First-principles data

With GGA-PBEsol, we obtain for Ga5C3N (space group P6_3mc, hexagonal) (fixed Al5C3N cell) a reciprocal of the direction-averaged inverse hole effective mass of 0.505 m_0.

Calculations on CdCoF4 (space group Cmmm, orthorhombic) (spins antiparallel between neighbouring (001) planes) with PBEsol+U yield a highest spin magnetic moment among all atomic sites of 2.802 μB.

Calculations on rhombohedral Sb (space group R-3m, rhombohedral) (under uniaxial strain of -1.5% in the [1-100] direction) with GGA-PBE yield an a-axis length of 4.334 Å, a lattice parameter c of 11.55 Å, a ρ_calc of 6.393 g/cm³, an average nearest-neighbor distance ⟨d_NN⟩ of 2.936 Å, a shortest Sb–neighbor distance in the first coordination shell of 2.936 Å and a longest center-to-vertex distance in the Sb coordination polyhedron of 3.421 Å. Experimentally, unstrained Sb (R-3m) has a = 4.308, c = 11.274 Å and a density of 6.69 g/cm³ (300 K).

Calculations on Ga2AlBN4 (space group Cm, monoclinic) (at 3 GPa) with rVV10 yield an a-axis length of 13.47 Å, a lattice constant b of 2.949 Å, a lattice parameter c of 5.253 Å, a ρ_calc of 4.031 g/cm³, an average nearest-neighbor distance ⟨d_NN⟩ of 1.686 Å and a shortest N–neighbor distance in the first coordination shell of 1.430 Å.

With GGA-PBEsol, we obtain for hcp Ni (space group P6_3/mmc, hexagonal) an a-axis length of 2.446 Å, a lattice parameter c of 4.014 Å, a ρ_calc of 9.370 g/cm³, an average nearest-neighbor distance ⟨d_NN⟩ of 2.446 Å, a shortest Ni–neighbor distance in the first coordination shell of 2.446 Å and a longest center-to-vertex distance in the Ni coordination polyhedron of 2.454 Å. When Ni (P63/mmc) is measured, a = 2.49 Å (α, hcp). When Ni (fcc, Fm-3m) is measured, the density is 8.91 g/cm³ (298 K).

With GGA-PBE, we obtain for GeSi3O8 (space group C2/m, monoclinic) a reciprocal of the direction-averaged inverse hole effective mass of 1.305 m_0.

With GFN1-xTB (tight binding), we obtain for HfTi3C2N2 (space group Pmm2, orthorhombic) (under uniaxial strain of +3% in the [010] direction) an atomic volume of 10 Å³ per atom.

With GGA-PBEsol, we obtain for GaAl3O6 (space group R3, rhombohedral) (fixed ScAl3O6 cell) a low-frequency dielectric constant of 13.

Calculations on SnSi4Ge5 (space group Cm, monoclinic) with PET-OMat-S (machine-learned potential) yield an atomic volume of 23 Å³ per atom.

With GGA-PBEsol, we obtain for HfZrN2 (space group P-6m2, hexagonal) ((0001) biaxial strain, ε = +0.8%) an atomic volume of 12 Å³ per atom.

With GGA-PBE, we obtain for RbHgSe (space group Cmcm, orthorhombic) a ρ_calc of 5.578 g/cm³, an average nearest-neighbor distance ⟨d_NN⟩ of 3.096 Å, an a-axis length of 6.720 Å, a lattice constant b of 9.070 Å, a lattice parameter c of 7.132 Å and an average Hg-site bond length (2 nearest neighbors) of 2.894 Å.

Calculations on FeAl (space group Pm-3m) (-1% biaxial strain in the (001) plane) with MEAM (force field) yield a total energy per atom referenced to zero strain of 0.752 meV per atom and an average in-plane stress (tensile positive) of -0.927 GPa.

With PET-MAD-S 1.6 (machine-learned potential), we obtain for YInSnMoS8 (space group I-4m2, tetragonal) (at 4.5 GPa) an atomic volume of 24 Å³ per atom.

With DFT-LDA, we obtain for PbHfCSn (space group Pmm2) a calculated VBM–CBM gap of 0.0 eV.

With MACE-MPA-0 (machine-learned potential), we obtain for valentinite (Sb2O3) ((001) biaxial strain, ε = +3%) an atomic volume of 20 Å³ per atom. Experimentally, unstrained Sb2O3 (Pccn) has a volume of 16.56 Å³/atom (diffraction).

With PBE+D3(BJ), we obtain for AsTaF8 (space group Cmmm, orthorhombic) (at 2 GPa) an atomic volume of 14 Å³ per atom.